First-principles data

Q: What does r2SCAN+D3(BJ) give for WLiO3 (R-3c)?
A: The bulk elastic modulus is 166 GPa.

Task: estimate the DFT-PBEsol result for Pt4GeSi (P-6m2) (remark: doubtful: it includes the strain energy of another functional's geometry).
Answer: formation energy -0.34 eV/atom

As measured, MgF2 (P42/mnm) has a band gap of 12.0 eV.
Q: What does GLLB-SC give for rutile MgF2 (P42/mnm)?
A: The computed E_gap is 12.42 eV.

Task: estimate the DFT-PBEsol result for Pb2LuAsO6 (P4/mmm).
Answer: atomic volume 13.4 Å³/atom

Task: estimate the DFT-PBEsol result for GeC (Pmma).
Answer: atomic volume 12.2 Å³/atom

Task: estimate the DFT-PBEsol result for InRbCs2F6 (Fm-3m) (-4.5% uniaxial strain along [111], other dimensions held).
Answer: mean distance to the closest neighbouring atom 2.344 Å, minimum distance from Rb to its nearest neighbors 2.578 Å and d_max from Rb to its first coordination shell 2.578 Å

Task: estimate the revPBE result for Cd2C (Fm-3m).
Answer: density of states N(E) averaged over approximately EF ± 0.2 eV 0.117 states/eV per atom

Experimentally, unstrained NaMo6Se8 (R-3) has a volume of 20.66 Å³/atom (300 K, diffraction).
Q: What does DFT-PBEsol give for NaMo6Se8 (R-3) (+2.4% biaxial strain in the (0001) plane)?
A: The atomic volume is 21.0 Å³/atom.

Task: estimate the r2SCAN+D3(BJ) result for Ti2BaSrO6 (P4/mmm) (-2% biaxial strain in the (001) plane).
Answer: effective mass of electrons 0.61 m0

In experiments on NaBr (Fm-3m), the shear modulus is 11.58 GPa (NaCl structure, polycrystal, 298 K, Voigt-Reuss-Hill average of single-crystal constants, from single-crystal elastic constants), the Young's modulus is 29 GPa, the Poisson's ratio is 0.27 (single crystal, 300 K, isotropic average of handbook single-crystal elastic constants), the longitudinal speed of sound is 3.355 km/s (rock salt, 295 K, Hill average of single-crystal elastic constants, ultrasonic pulse) and the transverse speed of sound is 1.885 km/s (298 K).
Task: estimate the PET-MAD-S 1.6 (machine-learned potential) result for rock-salt NaBr (Fm-3m).
Answer: shear modulus (VRH average) 13.64 GPa, isotropic Young's modulus in the Voigt–Reuss–Hill (VRH) scheme 34.02 GPa, total energy with respect to the CsCl structure type -154.0 meV per atom, Poisson's ratio from the Hill-averaged bulk and shear moduli 0.247, longitudinal wave speed cL in a polycrystal 3.538 km/s and aggregate shear-wave velocity VS 2.051 km/s

Task: estimate the DFT-PBEsol result for TiWO4 (Cmmm) (-0.75% biaxial strain in the (001) plane).
Answer: atomic volume 10.7 Å³/atom

In experiments on Se (P3121), the bulk modulus is 9 GPa.
Q: What does MACE-MPA-0 (machine-learned potential) give for trigonal Se (P3121)?
A: The bulk elastic modulus is 13 GPa.